First-principles data

Formula, Space group, System, observed, Method, Remark, Computed energy band gap [eV]
Ti5WGe2Si2, Cmmm, "(100) surface, 3.5 Å film", -, HSEsol, -, 0.0
ScAg4, I4/m, "(110) surface, 13.8 Å film", -, HSE03, -, 0.0
orthorhombic Cs4N6BrCl, "Cmmm, No. 65", -, -, GGA-PBEsol, -, 4.0
monoclinic ordered GaP0.5As0.5(010) surface, "P21/m, No. 11", 5.9 Å film, "bulk GaP0.5As0.5 (alloy, F-43m): band gap = 2.0 eV (300 K)", HSE06, -, 0.6
tetragonal PbZnO2, "P4mm, No. 99", "atomically thin sheet, 1 layer", -, HSE06@PBE, -, 2.1
Pb4CdS2Se3, Cm, -, -, M06, -, 1.4
HfTa2Al2, P4/mbm, "(100) surface, 10.7 Å film", -, HISS, -, 0.0
tetragonal V5Al4, "I4/mmm, No. 139", -, -, HSE06, -, 0.0
Cu2GeSe3, Cmc21, "(110) surface, 11.7 Å film", bulk Cu2GeSe3 (monoclinic): band gap = 0.78 eV, r2SCAN+D3(BJ)-ATM, -, 0.7
orthorhombic Pt3Cu2In, "Cmmm, No. 65", -, -, HSE06, -, 0.0
monoclinic CoNi2Au3Sn6(100) surface, "C2/m, No. 12", 6.3 Å film, -, HSE06, -, 0.0
Au2Zn2Al, -, "(010) film, about 14 Å thick (on the ordered crystal's own axes)", -, GGA-PBEsol, -, 0.0
NbW4Mo, P3m1, "(11-20) surface, 6.7 Å film", -, HSE06, -, 0.0
rhombohedral Ra2AsI(11-20) surface, "R-3m, No. 166", 7.4 Å film, -, HSE06, -, 0.7
tetragonal CaMgLa2, "P4/mmm, No. 123", -, -, MVS, -, 0.0
RhPdNiAl, F-43m, -, -, HSE06, -, 0.0
monoclinic Ta2V2C3(001) surface, "C2/m, No. 12", 10.0 Å film, -, GGA-PBEsol, -, 0.0
monoclinic Co2AsPS2, "Pm, No. 6", -, -, evGW@r2SCAN, doubtful, 1.3
triclinic AuTe2Br, "P1, No. 1", -, -, HSE06+D3(BJ), -, 0.0
orthorhombic ordered Mg0.4Cd0.6Te(100) surface, "Imm2, No. 44", 4.6 Å film, "Mg0.4Cd0.6Te (alloy, F-43m): band gap = 2.35 eV (film, 5 K)", HISS, -, 3.4
trigonal InBSb2(11-20) surface, "P3m1, No. 156", 6.1 Å film, -, HSE06, -, 0.4
monoclinic Cu2CdIn2Se5(010) surface, "Cm, No. 8", 8.3 Å film, -, HSE12, -, 1.7
orthorhombic SrO2(110) surface, "Immm, No. 71", 9.1 Å film, -, HISS, -, 4.8
rhombohedral Y2NiZnO6(11-20) surface, "R-3, No. 148", 8.1 Å film, -, vdW-DF2, -, 0.5